Calculated properties

According to DFT-PBEsol, a (100) film of RuO2 (about 9 Å thick) has an electron work function of 5.66 eV.

At the DFT-PBEsol level, the (100) surface of CoMoGe2 (P21) (9.6 Å film) shows an electron work function of 4.61 eV.

According to DFT-PBEsol, the (11-20) surface of PdNi (R-3m) (4.0 Å film) has an electron work function of 4.75 eV.

At the HSEsol level, a (001) slab of ordered PtGe$_{0.5}$Si$_{0.5}$ (approximately 11 Å thick, indexed in the ordered unit cell, with Pb on the outermost Si sites) (remark: doubtful: this k-mesh is coarse for a metal) shows an electron work function of 4.01 eV.

According to DFT-PBE, a (010)-oriented TaTiO$_{4}$ surface (Cmmm) (slab thickness = 13.6 Å) has an electron work function of 4.31 eV.

According to r²SCAN+SOC, a (11-20)-oriented In$_{2}$BPSb$_{2}$ surface (P3m1) (slab thickness = 6.3 Å) has an electron work function of 4.23 eV.

At the DFT-PBEsol level, a (11-20)-oriented LaRu$_{3}$SiSb surface (P-6m2) (slab thickness = 11.5 Å) shows an electron work function of 4.05 eV.

In the lab, the (0001) surface of Co (P63/mmc) shows a work function of 5.2 eV (single crystal, (0001) face, angle-resolved photoemission). According to DFT-PBE, the (0001) surface of hcp Co (P63/mmc) (10.1 Å film) has an electron work function of 4.94 eV.

At the DFT-PBE level, a (010)-oriented PtCuSn$_{2}$ surface (Pnnm) (slab thickness = 7.1 Å) shows an electron work function of 4.10 eV.

According to DFT-PBE, a (110) slab of CrCo (approximately 9 Å thick, {100} in cubic notation, with niobium replacing the outermost chromium) (remark: doubtful) has an electron work function of 3.78 eV.

At the DFT-PBEsol level, a (11-20)-oriented K$_{2}$Sn$_{2}$CTe surface (P3m1) (slab thickness = 3.8 Å) shows an electron work function of 3.02 eV.

According to DFT-PBE, a (100)-oriented TaW surface (Cmmm) (slab thickness = 8.0 Å) has an electron work function of 3.96 eV.

At the LAK level, a (110)-oriented surface of niobium phosphide (NbP) (I4$_{1}$md) (slab thickness = 3.5 Å) shows an electron work function of 4.26 eV.

According to DFT (LDA), a (110)-oriented MoGeSi surface (I4mm) (slab thickness = 9.3 Å) has an electron work function of 4.53 eV.

According to DFT-PBEsol, a (001)-oriented NbSeBr surface (F-43m) (slab thickness = 5.2 Å) has an electron work function of 4.62 eV.

In the lab, MnPS3 (layered MPS3 structure, C2/m) shows a work function of 5.45 eV (few layers, 13 layers, (001) face, ARPES secondary electron cutoff). At the rev-vdW-DF2 level, a sheet of MnPS3 (C2/m) (2 layers) (remark: not the ground state) shows an electron work function of 5.42 eV.